DFT results

* WMoS4 (space group Pmma), sheet, 2 layers: DFT (LDA) valence band maximum below the vacuum level 5.66 eV
* 6R-tantalum disulfide, neutral S-site vacancy (V_S) (site 2 of 4), simulation box of 24 atoms: r2SCAN+rVV10 DOS near EF (about ±0.4 eV) 0.395 states/eV per atom
* IrCu (space group P4/mmm), (110) surface, 3.8 Å film: MACE-MPA-0 (machine-learned potential) surface energy γ 1.93 J/m2
* KYSO (space group #10): DFT-PBEsol me* 0.49 m_0
* NiPd3 intermetallic (space group #221): DFT-PBEsol (remark: doubtful) net magnetic moment μ 0.34 μB per atom
* baddeleyite (zirconia), (010) face, 10.4-Å-thick slab: HSE06@PBE valence band maximum below the vacuum level 4.69 eV
* (110) WGeSi surface (space group #107), 4.6-Å-thick slab: DFT-PBE electron work function 4.39 eV
* TlGaSeTe (space group #160), nanosheet, 2-layer: PBE+D3 (remark: doubtful) electron work function 4.79 eV
* ordered Cd0.5Hg0.5S0.5Se0.5 (space group #160), neutral native Cd interstitial (Cd_i), 28-atom supercell, referenced to the pure elements: DFT (r2SCAN) (remark: doubtful: it includes the strain energy of another functional's geometry) formation enthalpy 0.84 eV
* 2H-tungsten disulfide (space group #194), neutral O interstitial (O_i), simulation box of 24 atoms: GFN1-xTB (tight binding) (remark: doubtful: it relaxed to a cell whose proportions differ from the given one's by over 8%) calculated largest spacing between adjacent energy levels near the Fermi level 1.585 eV, calculated energy gap between occupied and unoccupied states 1.585 eV; vs measured: WS2 (layered van der Waals crystal, P63/mmc): band gap 1.4 eV (300 K, ionic liquid-gated ambipolar transistor transfer curves)
* hafnium zirconium carbide Hf2ZrC3 (space group #10): DFT-PBE (remark: doubtful: it includes the strain energy of another functional's geometry) enthalpy of formation -0.96 eV per atom
* HfO2 (space group P42/nmc), (100) surface, 7.1 Å film: optB88-vdW valence band maximum below the vacuum level 6.37 eV
* niobium tungsten molybdenum selenide NbW2MoSe8 (space group #25), neutral Se-site vacancy (V_Se) (next to 1 Mo and 2 W), 24-atom supercell, referenced to the pure elements: rev-vdW-DF2 formation enthalpy 3.28 eV
* Zr2TiGeO8 (space group #47): DFT (LDA) calculated largest spacing between adjacent energy levels near the Fermi level 1.307 eV, calculated energy gap between occupied and unoccupied states 1.307 eV
* ordered GeS0.5Se0.5 (space group #11), nanosheet, 1 layer thick: DFT (LDA) cleavage energy 0.49 J/m2
* vanadium disulfide (space group #166), nanosheet, 1 layer thick: DFT (LDA) cleavage energy 0.39 J/m2